Formula & Space group & Case & observed & Method & Remark & Result \\
\hline
Ba2SrZr3O9 & P4/mmm & - & - & SevenNet-l3i5 (machine-learned potential) & - & elastic constant C44 72.60 GPa; Poisson's ratio (Hill average) 0.258; longitudinal speed of sound in a polycrystal 6.835 km/s; transverse speed of sound in a polycrystal 3.902 km/s; elastic Debye temperature 521.1 K \\
PdNiGe₂ & P2₁/c, no. 14 & (001) in-plane biaxial strain of -1.5% & - & PBE & - & density of states within about 0.4 eV of the Fermi level 0.330 states/eV per atom; energy relative to the unstrained cell 3.245 meV/atom; mean in-plane stress, positive in tension -2.301 GPa \\
TiTaTe₄ & P3̄m1, no. 164 & -3% axial strain in the [112̄0] direction & - & LDA & - & density of states within about 0.2 eV of the Fermi level 0.600 states/eV per atom; energy relative to the unstrained cell 7.360 meV/atom; uniaxial stress, positive in tension -3.059 GPa \\
PbZrO3 & P4mm & -2% biaxial strain in the (001) plane & - & PBEsol & without LO-TO splitting & highest zone-center phonon frequency 585 cm⁻¹ \\
Re₂RuPtSi₂ & Pmn2₁, no. 31 & ε_biax = +1.6% in the (010) plane, all other strains zero & - & PBEsol & - & density of states within about 0.4 eV of the Fermi level 0.596 states/eV per atom \\
CdHgC₂S₆ & R3̄, no. 148 & - & - & PBE & - & formation energy 0.13 eV per atom \\
LaAl₂N₃ & P3̄m1, no. 164 & - & - & PET-OMat-S (machine-learned potential) & - & volume 11.4 Å³ per atom \\
Fe₃CoSb₈O₁₆ & C222, no. 21 & - & - & PBE+U & - & net magnetic moment 0.04 μB per atom \\
MoGeSi & Pnma, no. 62 & (001) in-plane biaxial strain of -1.2% & - & PBEsol & - & density of states within about 0.4 eV of the Fermi level 0.126 states/eV per atom; energy relative to the unstrained cell 5.593 meV/atom; mean in-plane stress, positive in tension -5.031 GPa \\
InGaNAs & R3m, no. 160 & - & - & PBE & - & lowest optical phonon at the zone centre (negative if imaginary) 69.65 cm⁻¹ \\
Sr₂Mn₂O₅ & Pbam, no. 55 & (010) in-plane biaxial strain of +1.5% & - & PBEsol+U & not the ground state & net magnetic moment 0.89 μB per atom \\
NiAs-type NiTe & P6₃/mmc, no. 194 & - & - & AM05 & doubtful & density of states within about 0.2 eV of the Fermi level 0.642 states/eV per atom; mean Fermi velocity 4.431 10⁵ m/s \\
SnPt₃S₂Se₆ & - & 2D sheet, -1.6% uniaxial strain along the shortest lattice vector & - & PBEsol & - & ionization potential 5.37 eV \\
Sn₄Ge₇Si & P3m1, no. 156 & (0001) in-plane biaxial strain of -1.6% & - & LDA & - & density of states within about 0.4 eV of the Fermi level 0.155 states/eV per atom; mean in-plane stress, positive in tension -2.262 GPa \\
Sn2NO & R-3m & - & - & PBE & - & density of states within about 0.2 eV of the Fermi level 0.445 states/eV per atom; mean Fermi velocity 6.513 10⁵ m/s \\
rock-salt KCl & Fm-3m & - & band gap = 8.4 eV (direct) & r²SCAN+D3(BJ) & - & computed smallest direct gap 5.980 eV \\
Mg₃SSeTe & P3m1, no. 156 & +0.5% axial strain in the [112̄0] direction & - & PBE & - & hole mass (harmonic mean over directions) 0.485 m_e; energy relative to the unstrained cell 0.094 meV/atom; uniaxial stress, positive in tension 0.221 GPa \\
Na₂Ni₂CS & P4mm, no. 99 & (001) in-plane biaxial strain of +1% & - & PBEsol & - & density of states within about 0.2 eV of the Fermi level 0.439 states/eV per atom; energy relative to the unstrained cell 1.131 meV/atom; mean in-plane stress, positive in tension 1.159 GPa \\
Sn₃S₂Se₄ & P3̄m1, no. 164 & P3̄m1-ordered, unlike-pair fraction 33% & - & PET-OMat-S+D3(BJ) (machine-learned potential) & - & energy relative to the P3m1 order 0.281 meV/atom \\
Fe₂Pt₂Pd₃ & I4/mmm, no. 139 & - & - & PBEsol & doubtful: it includes the strain energy of another functional's geometry & formation energy -0.05 eV per atom \\
ZrSiO₄ & I4̄m2, no. 119 & same cell size and shape as ZrTiO₄ & unstrained ZrSiO4 (phase not stated): band gap = 6.5 eV & PBE & - & computed band gap 3.20 eV \\
4H-GeC & - & ε_biax = +2% in the (0001) plane, all other strains zero & - & r2SCAN & - & hole mass (harmonic mean over directions) 0.370 m_e; energy relative to the unstrained cell 14.36 meV/atom; mean in-plane stress, positive in tension 9.329 GPa \\
Ruddlesden-Popper Sr2SnO4 & I4/mmm & -1.6% biaxial strain in the (110) plane & unstrained Sr2SnO4 (K2MgF4 type, I4/mmm): a = 4.037, c = 12.53 Å & r2SCAN & - & lattice constant a 4.057 Å; lattice constant c 12.45 Å; density 5.802 g/cm³; mean distance to the nearest neighbour 2.130 Å; shortest distance from Sn to its first shell of neighbours 2.028 Å; longest distance from Sn to its first shell of neighbours 2.046 Å \\
MgLuIn₃Tl₃ & P4̄m2, no. 115 & (001) in-plane biaxial strain of -0.5% & - & PBE & - & density of states within about 0.2 eV of the Fermi level 0.493 states/eV per atom; energy relative to the unstrained cell 0.227 meV/atom; mean in-plane stress, positive in tension -0.273 GPa \\
Cu₃Al₂S₆ & R3, no. 146 & - & - & r2SCAN & - & volume 19.2 Å³ per atom \\
pyrite-type ZnSe₂ & - & - & - & PBEsol & - & volume 20.3 Å³ per atom \\
2H-WTe₂ & - & - & WTe2 (Pmn21): band gap = 0.07 eV (nanostructure, 1 layer, micro-focus laser ARPES at 30-40 K) & PBEsol0 & - & computed band gap 1.91 eV \\
Pb2ZrNbO6 & P4/mmm & - & - & PBEsol & - & density 8.421 g/cm³; mean distance to the nearest neighbour 2.198 Å; lattice constant a 4.090 Å; lattice constant c 8.188 Å; mean distance from the Nb site to its 6 nearest neighbours 2.028 Å \\
Zn₂GaAl₃O₈ & Cm, no. 8 & (001) in-plane biaxial strain of -1.5% & - & PBE & doubtful & hole mass (harmonic mean over directions) 1.486 m_e \\
SnGeSi6 & R3m & - & - & PET-MAD-S 1.6 (machine-learned potential) & without LO-TO splitting & highest zone-center phonon frequency 478 cm⁻¹ \\
NiSe & - & 2D sheet, +2% equibiaxial in-plane strain & - & LDA & - & work function 4.80 eV \\
CuGaW₂O₈ & P2, no. 3 & -2.4% axial strain in the [001] direction & - & PET-MAD-S 1.6 (machine-learned potential) & - & volume 10.6 Å³ per atom \\